Computed values

crystal & space group & system & theory & remark & result & experimental value \\
\hline
CaAl2Te4 & P4/nbm & Al on Te's site & HSE06 & further charges may be stable & double acceptor level (-1/-2) above E_v 1.92 eV; double acceptor level (-1/-2) below E_c 0.06 eV & - \\
orthorhombic AgAlTeSe & No. 24 & vacancy on the Se sublattice, at the chemical potential limit most favorable to the defect & r2SCAN+rVV10 with HSE06 band edges & - & defect formation energy ΔH_D,q (q = +2, E_F = E_V) 0.83 eV; defect formation energy ΔH_D,q (q = +1, E_F = E_V) 2.24 eV; defect formation energy ΔH_D,q (q = 0, E_F = E_V) 1.84 eV; defect formation energy ΔH_D,q (q = -1, E_F = E_V) 3.50 eV; defect formation energy ΔH_D,q (q = -2, E_F = E_V) 5.63 eV & - \\
BaZr2F10 & C2/c & - & r2SCAN & - & atomic volume 15 Å3/atom & volume 14.96 Å³/atom (diffraction) \\
monoclinic CuCdGaS3 & No. 8 & Mg substitutional on Ga & r2SCAN with HSE06 band edges & - & acceptor level (0/-1) above E_v 0.53 eV; acceptor level (0/-1) below E_c 0.89 eV & - \\